Computed values

formula	space group	theory	remark	mean atomic volume [Å3/atom]	experiment
Sn3SiAs4S4	P1	vdW-DF2	doubtful: it relaxed to a cell whose proportions differ from the given one's by over 8%	30.1	-
MgCd2Hg2O5	C2/m	optPBE-vdW	-	13.7	-
Ag4SiGeTe6	Cm	DFT (PBEsol)	-	29.9	-
In5GaTeSe5	Cm	PET-MAD-S 1.6+D3(BJ) (machine-learned potential)	-	29.5	-
Hf4Ta3MoGe4	Pm	MACE-MPA-0 (machine-learned potential)	-	17.8	-
Fe6Co2Pt	Immm	DFT (PBEsol)	-	11.7	-
CrPS4	C2/m	rVV10	-	20.5	CrPS4 (C2): volume = 20.16 Å³/atom (diffraction)
SrPtAl2Si	Fmm2	DFT (PBEsol)	-	19.4	-